r2SCAN run on Co₄NiCu in P3m1, no. 156, (112̄0) slab, 3.7 Å thin film finished: DOS near E_F (about ±0.2 eV) = 0.775 states/eV per atom, degree of spin polarisation around E_F = -64.92 %, maximum local spin moment = 2.173 Bohr magnetons
r2SCAN run on Ti5AlSb2 in C2/c, neutral Al vacancy, 32-atom cell finished: average outward breathing displacement of the defect's nearest neighbours = -0.024 angstrom, max. displacement of host atoms = 0.044 angstrom
optB88-vdW run on NiAs-type MgTe in P63/mmc finished: calculated widest band gap in the vicinity of the Fermi level = 0.897 eV, calculated E_gap (HOMO-LUMO) = 0.897 eV; vs measured: MgTe (F-43m): band gap 3.67 eV (2 K)
r2SCAN+SOC run on Ti₄AgAl₅ in P4/mmm, no. 123 finished: DOS near E_F (about ±0.4 eV) = 0.660 states/eV per atom
r2SCAN run on CuGe in P6₃/mmc, no. 194, neutral Vac_Cu, 32-atom supercell finished: DOS near E_F (about ±0.4 eV) = 0.312 states/eV per atom
MS-PBEl run on Cd4S3Te in P-4m2 finished: calculated widest band gap in the vicinity of the Fermi level = 0.876 eV, calculated E_gap (HOMO-LUMO) = 0.876 eV
PBEsol+D3 run on Cs2SnCl2I2 in I4/mmm (remark: doubtful: it includes the strain energy of another functional's geometry) finished: formation energy per atom = -1.77 eV/atom
HSE06 run on AgAl5 in P4/mmm, Sn substituting for Al (site 1 of 3), 1 in 20 finished: ΔE_sub = 0.75 eV
HISS run on Rb₂MoCl₄Br₂ in I4/mmm, no. 139 finished: volume per atom = 31.0 A^3/atom
HSE06 run on Na₂Li₂PtO₄ in Cm, no. 8 finished: formation energy per atom = -1.20 eV/atom
HSE06 run on ordered Mg₀.₂₅Hg₀.₇₅Se in P4̄3m, no. 215, Bi_Se, on 1 of 16 sublattice sites (remark: doubtful: it includes the strain energy of another functional's geometry) finished: ΔE_sub = 2.51 eV
PBEsol run on Sc₂Ga₄AlInO₁₂ in C2, no. 5 finished: excess enthalpy over a mechanical mixture of C2/c ScGa₂AlO₆ and C2/c ScGa₂InO₆ = 14.49 meV atom⁻¹